Computed values

[SCAN] AgCrSSe (space group R3m, no. 160), at 3 GPa: maximum spin magnetic moment on a single atom = 2.999 μ_B
[DFT-HSE06] Ba2RuTaO6 (space group P4/mmm, no. 123): maximum spin magnetic moment on a single atom = 0.798 μ_B
[DFT-PBEsol] Sr2TiMnO6 (space group P4/mmm, no. 123) (remark: not the ground state): maximum spin magnetic moment on a single atom = 2.693 μ_B
[PBE+U] GdGaOSe2 (space group Pca21, no. 29): maximum spin magnetic moment on a single atom = 6.850 μ_B
[DFT-PBEsol] Ni3SeO6 (space group R3, no. 146), (10-10) plane strained biaxially by +1% (remark: not the ground state): maximum spin magnetic moment on a single atom = 1.527 μ_B, E(ε) − E(0) = 1.778 meV per atom, mean biaxial stress (tension positive) = 2.915 GPa
[PBE+U] Mn3Co4AgO12 (space group Im-3, no. 204): maximum spin magnetic moment on a single atom = 3.920 μ_B
[DFT-r2SCAN] Mn3SbO4F3 (space group R3, no. 146): maximum spin magnetic moment on a single atom = 4.540 μ_B
[r²SCAN+rVV10] chromium tribromide, 2D form, in-plane strain: +0.5%, biaxial: maximum spin magnetic moment on a single atom = 3.014 μ_B
[DFT-r2SCAN] cerium vanadate (space group I41/amd, no. 141): maximum spin magnetic moment on a single atom = 0.806 μ_B
[DFT-PBEsol] chromium nitride (space group I4/mmm, no. 139), (001) biaxial strain, ε∥ = +1%, ε⊥ = 0: maximum spin magnetic moment on a single atom = 2.197 μ_B, E(ε) − E(0) = 3.082 meV per atom, mean biaxial stress (tension positive) = 6.521 GPa; vs observed: unstrained CrN (orthorhombic antiferromagnetic, Pnma): ordered moment 2.36 μB (for Cr, neutron diffraction)
[DFT-r2SCAN] La2VO5 (space group I4/m): maximum spin magnetic moment on a single atom = 0.000 μ_B
[PBE+U] CdCoPO5 (space group C2, no. 5): maximum spin magnetic moment on a single atom = 2.990 μ_B
[DFT-PBE] LaReFe9Co2 (space group Imm2, no. 44): maximum spin magnetic moment on a single atom = 2.400 μ_B
[DFT-r2SCAN] Ag3Co3CrO8 (space group R-3m, no. 166): maximum spin magnetic moment on a single atom = 2.420 μ_B
[PBE+U] Mn4CrSbO8 (space group C2, no. 5): maximum spin magnetic moment on a single atom = 4.590 μ_B
[DFT-r2SCAN] CeZn5 (space group P6/mmm, no. 191), (11-20) plane strained biaxially by +2.4%: maximum spin magnetic moment on a single atom = 0.937 μ_B
[DFT-r2SCAN] CoF2 (space group P42/mnm) (remark: not the ground state): maximum spin magnetic moment on a single atom = 2.781 μ_B; vs observed: ordered moment 2.57 μB (for Co, at a low temperature)
[LDA+U] CoCO3 (space group R-3c): maximum spin magnetic moment on a single atom = 2.630 μ_B
[DFT-r2SCAN] Ba3SrV4O12 (space group Pmmm, no. 47): maximum spin magnetic moment on a single atom = 1.130 μ_B
[DFT-PBE] YV2Fe4Si6 (space group Cmcm, no. 63): maximum spin magnetic moment on a single atom = 1.600 μ_B
[DFT-PBE] zirconium nickel tin (space group F-43m, no. 216), keeping the ZrPtSn lattice: maximum spin magnetic moment on a single atom = 0.000 μ_B, ν_VRH = 0.200, aggregate compressional wave velocity VP = 4.381 km/s, polycrystalline transverse sound velocity = 2.683 km/s, Debye temperature from elastic wave velocities = 314.4 K; vs observed: unstrained ZrNiSn (F-43m): Debye temperature 398 K (from elastic constants, speeds of sound); unstrained ZrNiSn (half-Heusler, F-43m): Poisson's ratio 0.262 (polycrystal, RUS)
[DFT-PBE] La2NiO4 (space group Fmmm, no. 69), shear strain of +3% between the [110] and [001] directions: maximum spin magnetic moment on a single atom = 1.260 μ_B, E(ε) − E(0) = 2.406 meV per atom, σ_shear = 1.896 GPa; vs observed: unstrained La2NiO4 (phase not stated): ordered moment 1.68 μB (for Ni, neutron diffraction)
[DFT-PBE] ZnV2Se4 (space group Fd-3m, no. 227): maximum spin magnetic moment on a single atom = 1.924 μ_B
[DFT-r2SCAN] orthorhombic perovskite calcium manganite, AFM, alternating (110) planes: maximum spin magnetic moment on a single atom = 2.703 μ_B, E − EFM (FM-initialized reference) = -34.51 meV per Mn atom; vs observed: CaMnO3 (orthorhombic perovskite, Pnma): ordered moment 2.75 μB (for Mn)